Simulation summary

Mg3ZnO4 (P4/mmm)
functional: rigid-ion Morse (force field)
elastic constant C44: 109.3 GPa
Poisson's ratio (Hill average): 0.251
longitudinal speed of sound in a polycrystal: 8.347 km/s
transverse speed of sound in a polycrystal: 4.816 km/s
elastic Debye temperature: 754.0 K

GeS, sheet, +1.2% biaxial strain in its plane
functional: HSE06@PBE
theoretical band gap: 2.07 eV

tetragonal ZrVN2 (P4/mmm, #123)
functional: SevenNet-l3i5 (machine-learned potential)
volume: 10.9 Å³ per atom

hexagonal TaMoN2 (P-6m2, #187)
functional: PET-OMat-S (machine-learned potential)
bulk modulus: 353 GPa

trigonal AuCu9In2 (P3m1, #156)
functional: optB88-vdW
density of states within about 0.4 eV of the Fermi level: 0.341 states/eV per atom

trigonal CO2 (P3_221, #154)
functional: PBE
remark: without LO-TO splitting
highest zone-center phonon frequency: 1145 cm⁻¹
measured: CO2 (alpha-CO2 (cubic), Pa-3): highest zone-centre phonon = 2344 cm⁻¹ (film, 65 K, infrared transmission spectroscopy)

tetragonal Sr2BiVO6 (P4/mmm, #123)
functional: r²SCAN+rVV10
remark: not the ground state
density of states within about 0.2 eV of the Fermi level: 0.077 states/eV per atom
spin polarisation near the Fermi level: 39.20 %
largest spin moment on one atom: 0.943 μB

tetragonal Sr2VTaO6 (P4/mmm, #123)
functional: LAK
net magnetic moment: 0.20 μB per atom

chalcopyrite ZnSnP2
functional: optB86b-vdW
theoretical band gap: 0.83 eV
measured: band gap = 1.66 eV (298 K, direct)

trigonal Ta2Mo (P-3m1, #164), on the lattice of W2Mo
functional: PBEsol
density of states within about 0.2 eV of the Fermi level: 0.847 states/eV per atom
mean Fermi velocity: 4.915 10⁵ m/s

Ta2NbN3 (Amm2)
functional: SevenNet-0 (machine-learned potential)
bulk modulus: 331 GPa

orthorhombic Ga2B3P5 (Imm2, #44)
functional: r2SCAN
remark: doubtful
hole mass (harmonic mean over directions): 0.270 m_e

trigonal ZnSiN2 (P3m1, #156), -0.5% uniaxial strain along [0001]
functional: GW (G0W0 from LDA)
theoretical band gap: 2.04 eV

orthorhombic W2MoSe9 (Cmmm, #65)
functional: PET-OMAD-S (machine-learned potential)
lowest optical phonon at the zone centre (negative if imaginary): -101.6 cm⁻¹

orthorhombic Sr2ZrO4 (Pbam, #55), +0.5% biaxial strain in the (010) plane
functional: PBE
hole mass (harmonic mean over directions): 1.401 m_e
energy relative to the unstrained cell: 0.359 meV/atom
mean in-plane stress, positive in tension: 0.896 GPa

SnI2, nanosheet
functional: rSCAN
electron affinity: 3.89 eV